Calculated properties

Calculations on Nb3N5 in Cmcm with SevenNet-0 (machine-learned potential) yield an E$_{form}$ of -0.8 eV/atom.
With PET-MAD-S 1.6 (machine-learned potential), we obtain for a 2D sheet of Al$_2$In$_3$GaSe$_6$ an E$_{form}$ of -0.7 eV/atom.
Calculations on L12 PdAu$_3$ in Pm$\bar{3}$m with PET-MAD-S 1.6 (machine-learned potential) yield an E$_{form}$ of -0.1 eV/atom. In the lab, PdAu3 (alloy, Fm-3m) shows a formation enthalpy of -32 kJ/mol (298 K, direct reaction calorimetry).
Calculations on KNa5Sb2 in P3m1 with rev-vdW-DF2 (remark: doubtful: it includes the strain energy of another functional's geometry) yield an E$_{form}$ of -0.4 eV/atom.
Calculations on a 2D sheet of SnHfO$_3$ in R$\bar{3}$ (1 layer thick) with DFT-LDA (remark: doubtful: it includes the strain energy of another functional's geometry) yield an E$_{form}$ of -2.8 eV/atom.
Calculations on Ta$_2$MoSi$_6$ in C222 with DFT (PBEsol) yield an E$_{form}$ of -0.6 eV/atom.
With PW91, we obtain for φ-AgIn$_2$ in I4/mcm (remark: doubtful: it includes the strain energy of another functional's geometry) an E$_{form}$ of 0.0 eV/atom.
With PBEsol+D3(BJ), we obtain for AlGaO3 in R3c (remark: doubtful: it includes the strain energy of another functional's geometry) an E$_{form}$ of -2.6 eV/atom.
Calculations on ordered Sn$_{2.5}$Ge$_{0.5}$C$_2$ in I$\bar{4}$ with r2SCAN meta-GGA (remark: doubtful: it includes the strain energy of another functional's geometry) yield an E$_{form}$ of 0.7 eV/atom.
Calculations on Sc$_2$CO in R$\bar{3}$m with DFT-LDA (remark: doubtful: it includes the strain energy of another functional's geometry) yield an E$_{form}$ of -2.1 eV/atom.
With WC, we obtain for HgZrS$_3$ in R$\bar{3}$c (remark: doubtful: it includes the strain energy of another functional's geometry) an E$_{form}$ of -1.0 eV/atom.
Calculations on ordered Sn$_{0.25}$Si$_{0.75}$ in I$\bar{4}$2d with DFT-LDA yield an E$_{form}$ of 0.3 eV/atom.
With WC, we obtain for Ga$_6$PN$_5$ in P31m (remark: doubtful: it includes the strain energy of another functional's geometry) an E$_{form}$ of -0.6 eV/atom.
Calculations on Sc$_5$AlN$_6$ in C2/m with SevenNet-0 (machine-learned potential) yield an E$_{form}$ of -1.8 eV/atom.
Calculations on ordered Al$_{0.5}$Ga$_{0.5}$P in Cm with DFT (PBEsol) yield an E$_{form}$ of -0.3 eV/atom.
Calculations on KH$_2$N in P4$_2$/ncm with r2SCAN meta-GGA yield an E$_{form}$ of -0.4 eV/atom. When KH2N (P21/m) is measured, the formation enthalpy is -129 kJ/mol, or -0.334 eV/atom (298 K).
Calculations on orthorhombic NiGe in Pnma with DFT (PBEsol) (remark: doubtful: it includes the strain energy of another functional's geometry) yield an E$_{form}$ of -0.4 eV/atom.
With PET-OMat-S (machine-learned potential), we obtain for Sn$_3$GeHfSiN$_8$ in Pm an E$_{form}$ of -0.3 eV/atom.
Calculations on MgZn$_2$Si$_3$N$_6$ in P31m with PET-OMAD-S (machine-learned potential) yield an E$_{form}$ of -0.7 eV/atom.
Calculations on NaLi$_2$TlTe$_3$ in P4/mmm with MACE-MPA-0 (machine-learned potential) yield an E$_{form}$ of -0.6 eV/atom.
Calculations on Ta$_5$NbC$_6$ in Pmmm with PET-OMAD-S (machine-learned potential) yield an E$_{form}$ of -0.7 eV/atom.
With MACE-MPA-0+D3(BJ) (machine-learned potential), we obtain for lutetium(III) oxide (Lu$_2$O$_3$) in R$\bar{3}$c an E$_{form}$ of -3.9 eV/atom. Experimentally, Lu2O3 (C-type, Ia-3) has a formation enthalpy of -1878 kJ/mol, or -3.893 eV/atom.
With DFT (PBEsol), we obtain for PtNiSi$_2$ in Pm an E$_{form}$ of -0.7 eV/atom.
Calculations on germanium oxide (GeO$_2$) in P6$_3$/mmc with DFT-LDA yield an E$_{form}$ of -1.7 eV/atom. Measurements on GeO2 (phase not stated) find a formation enthalpy of -580 kJ/mol (298 K).